Computed values

| Compound | Symmetry | measured | Theory | Result |
|---|---|---|---|---|
| YAlO3 | R32, #155 | YAlO3 (Pnma): longitudinal speed of sound 8.13 km/s (at room temperature, from the elastic moduli and density); YAlO3 (perovskite structure, Pnma): transverse speed of sound 4.57 km/s (polycrystal) | GGA-PBE | elastic constant C33 225.1 GPa; elastic constant C44 68.77 GPa; Poisson's ratio (Hill average) 0.312; longitudinal speed of sound in a polycrystal 7.587 km/s; transverse speed of sound in a polycrystal 3.964 km/s; elastic Debye temperature 582.5 K |
| GeH | P-3m1 | - | rev-vdW-DF2 | elastic constant C33 12.99 GPa; elastic constant C44 7.96 GPa |
| TaN | P-62m | - | LDA | elastic constant C33 731.6 GPa; elastic constant C44 213.3 GPa; Poisson's ratio (Hill average) 0.255; longitudinal speed of sound in a polycrystal 6.471 km/s; transverse speed of sound in a polycrystal 3.712 km/s; elastic Debye temperature 552.0 K |
| MgZnSe2 | R3m | - | GGA-PBE | elastic constant C33 85.62 GPa; elastic constant C44 16.10 GPa |
| BaSr2Ti3O9 | P-3m1, #164 | - | GGA-PBEsol | elastic constant C33 340.0 GPa; elastic constant C44 114.5 GPa; Poisson's ratio (Hill average) 0.239; longitudinal speed of sound in a polycrystal 7.837 km/s; transverse speed of sound in a polycrystal 4.591 km/s; elastic Debye temperature 661.4 K |
| Ni2SSe | P-6m2 | - | r2SCAN+rVV10 | elastic constant C33 194.1 GPa; elastic constant C44 4.53 GPa |
| delta2-MoN | - | - | GGA-PBE | elastic constant C33 569.5 GPa; elastic constant C44 81.30 GPa; Poisson's ratio (Hill average) 0.342; longitudinal speed of sound in a polycrystal 7.462 km/s; transverse speed of sound in a polycrystal 3.659 km/s; elastic Debye temperature 563.5 K |
| PbSi5N8 | R-3m, #166 | - | GFN1-xTB (tight binding) | elastic constant C33 422.7 GPa; elastic constant C44 153.5 GPa |
| MgGeN2 | P3m1, #156 | - | r²SCAN | elastic constant C33 291.3 GPa; elastic constant C44 60.42 GPa |
| Ge5C3 | P3m1, #156 | - | GFN1-xTB (tight binding) | elastic constant C33 74.85 GPa; elastic constant C44 6.77 GPa |
| ordered ZnS0.5Te0.5 | P3m1, #156 | - | LDA | elastic constant C33 126.4 GPa; elastic constant C44 20.52 GPa; Poisson's ratio (Hill average) 0.327; longitudinal speed of sound in a polycrystal 4.357 km/s; transverse speed of sound in a polycrystal 2.211 km/s; elastic Debye temperature 258.6 K |
| wurtzite CdTe | P63mc | CdTe (F-43m): Poisson's ratio 0.4, Debye temperature 164 K (from elastic constants); CdTe (zincblende, F-43m): longitudinal speed of sound 3.4 km/s (300 K), transverse speed of sound 1.7 km/s (300 K) | r2SCAN+D3(BJ) | elastic constant C33 72.00 GPa; elastic constant C44 11.23 GPa; Poisson's ratio (Hill average) 0.356; longitudinal speed of sound in a polycrystal 3.230 km/s; transverse speed of sound in a polycrystal 1.526 km/s; elastic Debye temperature 156.8 K |